DFT results

Calculations on SrAcCo2O6 (strontium actinium cobalt oxide) in No. 123 with DFT-r2SCAN yield a cell volume per atom of 12 Å³/atom.
Calculations on RaAg2HgSb2 (radium silver mercury antimonide) in No. 11 with r²SCAN+rVV10 yield a cell volume per atom of 28 Å³/atom.
Calculations on Ca2CrF6 (calcium chromium fluoride) in No. 65 with DFT-PBE yield a cell volume per atom of 14 Å³/atom.
When CuBa2O2Cl (R-3m) is measured, the volume is 24.99 Å³/atom (diffraction). With r²SCANh, we obtain for CuBa2O2Cl in No. 166 a cell volume per atom of 25 Å³/atom.
As measured, HfO2 (P21/c) has a volume of 11.53 Å³/atom (diffraction). Calculations on hafnium oxide in No. 62 with DFT-r2SCAN yield a cell volume per atom of 11 Å³/atom.
With DFT-PBE, we obtain for the Li-Al-Sn compound LiAlSn in No. 186 a cell volume per atom of 22 Å³/atom.
Calculations on UFe2C2 in P-3m1 with DFT-r2SCAN yield a cell volume per atom of 12 Å³/atom.
With r²SCANh, we obtain for ZnAl2GeP4 in P-42m a cell volume per atom of 20 Å³/atom.
Calculations on CsBeAlP2 in I-4m2 with DFT-r2SCAN yield a cell volume per atom of 23 Å³/atom.
When PbBr2 (Pnma) is measured, the volume is 30.34 Å³/atom (diffraction). With vdW-DF-cx, we obtain for lead bromide in No. 166 a cell volume per atom of 35 Å³/atom.
With DFT-r2SCAN, we obtain for Re2W3Si3C in No. 193 a cell volume per atom of 13 Å³/atom.
With r²SCAN+rVV10, we obtain for V2RbHS2 in No. 123 a cell volume per atom of 18 Å³/atom.
Calculations on TiTa2WN4 (titanium tantalum tungsten nitride) in No. 187 with DFT-r2SCAN yield a cell volume per atom of 10 Å³/atom.
With DFT-r2SCAN, we obtain for K3MnCO3As in No. 4 a cell volume per atom of 19 Å³/atom.
As measured, Tl2SnAs2S6 (P-3) has a volume of 25.17 Å³/atom (diffraction). With r²SCAN+rVV10, we obtain for Tl2SnAs2S6 in P-3 a cell volume per atom of 25 Å³/atom.
With DFT-r2SCAN, we obtain for the Co-Ni-In compound CoNi2In3 in No. 65 a cell volume per atom of 17 Å³/atom.
Calculations on SrHgCdF6 (strontium mercury cadmium fluoride) in No. 44 with r²SCAN+rVV10 yield a cell volume per atom of 14 Å³/atom.
Experimentally, MnCrO4 (Cmcm) has a volume of 12.84 Å³/atom (298 K, diffraction). Calculations on MnCrO4 in Cmcm with DFT-r2SCAN yield a cell volume per atom of 12 Å³/atom.
With DFT-r2SCAN, we obtain for the Cs-Na-Pt compound CsNa4Pt in No. 140 a cell volume per atom of 40 Å³/atom.
Calculations on PCl5 in P-43m with rev-vdW-DF2 yield a cell volume per atom of 30 Å³/atom.
Measurements on La2O3 (Ia-3) find a volume of 18.62 Å³/atom (diffraction). Calculations on hexagonal La2O3 in P-3m1 with r²SCAN+U yield a cell volume per atom of 16 Å³/atom.
With DFT-PBEsol, we obtain for the Fe-Ta-In compound Fe2TaIn in No. 225 a cell volume per atom of 14 Å³/atom.
With DFT-r2SCAN, we obtain for the Ta-Ni-Al compound TaNiAl in No. 63 a cell volume per atom of 14 Å³/atom.
Experimentally, BaS2 (C2/c) has a volume of 29.04 Å³/atom (diffraction). With DFT-r2SCAN, we obtain for barium disulfide in No. 15 a cell volume per atom of 30 Å³/atom.
With DFT-r2SCAN, we obtain for NaCuCr2S4 (sodium copper chromium sulfide) in No. 46 a cell volume per atom of 17 Å³/atom.
With DFT-r2SCAN, we obtain for Rb3CuCl5 (rubidium copper chloride) in No. 15 a cell volume per atom of 30 Å³/atom.
When CdGeO3 (C2/c) is measured, the volume is 12.98 Å³/atom (diffraction). With DFT-r2SCAN, we obtain for cadmium metagermanate in No. 122 a cell volume per atom of 16 Å³/atom.
With r²SCAN+U, we obtain for NaNi2O4 (sodium nickel oxide) in No. 10 a cell volume per atom of 10 Å³/atom.
Measurements on RbNbO3 (P-1) find a volume of 17.24 Å³/atom (diffraction). Calculations on RbNbO3 in I4/m with DFT-r2SCAN yield a cell volume per atom of 29 Å³/atom.
With PBE0, we obtain for GdScWO6 (gadolinium scandium tungsten oxide) in No. 150 a cell volume per atom of 13 Å³/atom.
With DFT-HSE06, we obtain for LaLuN2 in R-3m a cell volume per atom of 16 Å³/atom.
Calculations on Ca3Mn5N8 in P-4 with DFT-r2SCAN yield a cell volume per atom of 13 Å³/atom.